Computed values

r²SCAN+D3(BJ)-ATM predicts that Ba2AlSbO6 (P4/mmm) has a lowest ω_opt(Γ) (< 0 if imaginary) of 116.5 cm-1.
MACE-MPA-0 (machine-learned potential) predicts that Pb5OS4 (#139) has an enthalpy of formation of -0.6 eV per atom.
rVV10 gives Al2B2N3As (#25) (P = 2 GPa) a maximum distance from As to its first-shell neighbors of 2.012 Å and a relative change in volume ΔV/V0 of -6.283 %.
GGA-PBEsol gives niobium(IV) oxide (#12) a cell volume per atom of 13 Å^3/atom. When NbO2 (I41/a) is measured, the volume is 11.69 Å³/atom (diffraction).
r²SCAN predicts that anhydrous lithium hydroxide (#129) (remark: doubtful: it includes the strain energy of another functional's geometry) has an E − E(Cmcm) of -60.73 meV/atom.
MACE-MPA-0 (machine-learned potential) gives Ruddlesden–Popper SRO327 (#139) (uniaxial ε_[100] = +2%, ε⊥ = 0) a strain-induced change in total energy of 2.965 meV/atom and a longitudinal stress in uniaxial tension (+) or compression (−) of 3.446 GPa.
Tersoff (force field) gives SiGe (#156) (-0.8% equibiaxial strain in (0001)) (remark: without LO-TO splitting) a highest-frequency Γ mode without LO–TO splitting of 517 cm-1. Measurements on Si0.5Ge0.5 (diamond-type random alloy, Fd-3m) find a highest zone-centre phonon of 490 cm⁻¹ (film, 300 K, Raman scattering).
r²SCAN gives Nb2WMoS8 (#25) a density of electronic states g(E) within roughly 0.4 eV on either side of the Fermi level of 0.353 states/eV per atom.
GGA-PBE gives grattarolaite (Fe3PO7) (#160) (remark: not the ground state; doubtful) a harmonic mean of the directional hole effective masses of 2.122 m_0.
MACE-MPA-0 (machine-learned potential) gives MnCo3 (#47) an enthalpy of formation of 0.0 eV per atom.
GGA-PBEsol gives HfMoN2 (P-6m2) (+1.5% shear strain between [11-20] and [1-100]) a calculated bandgap energy of 0.0 eV.
r²SCAN predicts that a freestanding sheet of indium(II) telluride has a CBM depth below vacuum of 3.8 eV.